Computed values

Calculations on a 2D sheet of monoclinic WMoSe₄ (C2/m) (2-layer) with HSEsol yield a calculated electronic band gap of 1.79 eV. In experiments on Mo0.5W0.5Se2 (monolayer, P63/mmc), the optical gap is 1.63 eV (monolayer, 12 K, photoluminescence).
With PBE0@PBE, we obtain for the (010) facet of orthorhombic In₂AlP₂Sb (Imm2) (10.6 Å thick film) a calculated electronic band gap of 1.63 eV.
Calculations on trigonal Cu₂GaAlO₄ (P3̄m1) with HSE06 yield a calculated electronic band gap of 2.87 eV. In the lab, CuAl0.5Ga0.5O2 (alloy, R-3m) shows a band gap of 2.84 eV (optical absorption).
With PBEsol, we obtain for the (112̄0) facet of trigonal ZrV₂CN₂ (P3m1) (6.1 Å thick film) a calculated electronic band gap of 0.00 eV.
Calculations on rhombohedral Ga₂Al₂SbAs₃ (R3m) with PBE0 yield a calculated electronic band gap of 1.14 eV.
With PBEsol, we obtain for a (001)-oriented film of ZrC (zirconium carbide) (approx. thickness 9 Å, V instead of the outermost Zr) a calculated electronic band gap of 0.00 eV.
With HSE06, we obtain for hexagonal CdZnS₂ (P6₃mc) a calculated electronic band gap of 2.41 eV.
With r²SCAN, we obtain for monoclinic Y₂ScGaN₄ (Cm) a calculated electronic band gap of 1.20 eV.
Calculations on the (001) facet of alpha-Sr₂VO₄ (19.1 Å thick film) with PBE yield a calculated electronic band gap of 0.00 eV. Experimentally, Sr2VO4 (I4/mmm) has a band gap of 0.2 eV (film, optical conductivity).
Calculations on a sheet of GaSe (P-6m2) (3 layers) with HSE06@PBE yield a calculated electronic band gap of 1.92 eV. When GaSe (two tetralayers, P-6m2) is measured, the band gap is 3.0 eV (few layers, film, 2 layers, 77 K, STS).
With HSE06@PBE, we obtain for rhombohedral InGaSeTe (R3m) (remark: doubtful: the step to a band edge, which was taken from another method's bands, may not hold here) a calculated electronic band gap of 0.27 eV.
With PBEsol, we obtain for the (112̄0) facet of trigonal InAlSb₂ (P3m1) (4.5 Å thick film) a calculated electronic band gap of 1.42 eV.
Calculations on trigonal Mo₄W₂C₃Si₃ (P321) with PBE yield a calculated electronic band gap of 0.00 eV.
With LDA, we obtain for the (001) facet of orthorhombic HfPdSi (Pnma) (15.0 Å thick film) a calculated electronic band gap of 0.00 eV.
With LDA, we obtain for the (110) facet of monoclinic OsRuAl₄ (C2/m) (8.8 Å thick film) a calculated electronic band gap of 0.00 eV.
With HSE06, we obtain for tetragonal MgCdTe₂ (I4̄2d) a calculated electronic band gap of 2.48 eV.
Calculations on a 2D sheet of rhombohedral molybdenum disulfide (2-layer) with HSE06@PBE yield a calculated electronic band gap of 1.76 eV.
Calculations on orthorhombic SnS (tin monosulfide) (Pnma) with HSE06@PBE yield a calculated electronic band gap of 1.05 eV. Measurements on it find a band gap of 1.1 eV.
With rSCAN, we obtain for tetragonal ZrSiTe (zirconium silicon telluride) (P4/nmm) a calculated electronic band gap of 0.00 eV.
Calculations on a 2D sheet of orthorhombic BN (boron nitride) (Fmm2) (2-layer) with HSE06@PBE yield a calculated electronic band gap of 5.40 eV. In the lab, BN (hexagonal, trilayer, P63/mmc) shows a band gap of 6.2 eV (few layers, doped, 3 layers, 4.7 K, scanning tunnelling spectroscopy).
With PBEsol+D3, we obtain for a 2D sheet of rhombohedral CdCl₂ (cadmium chloride) (R3̄m) (1L) a calculated electronic band gap of 4.01 eV. In the lab, bulk CdCl2 (R-3m) shows a band gap of 6.4 eV (single crystal, near-normal-incidence reflectance).
Calculations on the (001) facet of monoclinic Al₄GeO₈ (C2/m) (15.1 Å thick film) with PBE yield a calculated electronic band gap of 2.00 eV.
With r²SCAN, we obtain for a 2D sheet of trigonal B₂CTe (P3m1) (2-layer) a calculated electronic band gap of 0.00 eV.
With HSE06, we obtain for the (001) facet of orthorhombic CdSbS₂Cl (Pnma) (19.2 Å thick film) a calculated electronic band gap of 1.64 eV.
Calculations on the (112̄0) facet of trigonal MgZn₂Te₃ (P3m1) (8.7 Å thick film) with HSE06@PBE yield a calculated electronic band gap of 2.84 eV.
With r²SCAN, we obtain for rhombohedral GeSc₂TiO₆ (R3) a calculated electronic band gap of 1.87 eV.
Calculations on the (100) facet of tetragonal zirconia (10.8 Å thick film) with PBEsol yield a calculated electronic band gap of 3.42 eV. Experimentally, bulk ZrO2 (tetragonal, P42/nmc) has a band gap of 5.8 eV.
Calculations on the (010) surface of Ge2N2O (Cmc21) (8.7 Å film) with PBE+D3 yield a calculated electronic band gap of 1.70 eV.
Calculations on the (11-20) surface of SbAs (R3m) (6.1 Å film) with r2SCAN+D4 yield a calculated electronic band gap of 0.54 eV. Experimentally, bulk SbAs (R3m) has a band gap of 0 eV (metallic, no gap).
Calculations on WTeMo2O12 (I4mm) with HSE06@PBE yield a calculated electronic band gap of 2.72 eV.
With rSCAN, we obtain for SiGe (Cmc21) a calculated electronic band gap of 0.65 eV. In the lab, Si0.5Ge0.5 (alloy, amorphous) shows an optical gap of 1.43 eV (film, hydrogenated a-Si,Ge:H, about 50 at.% Ge, magnetron sputtered, Tauc plot).
With HSE06@PBE, we obtain for rhombohedral Li₂NbBiO₆ (R3̄) a calculated electronic band gap of 2.81 eV.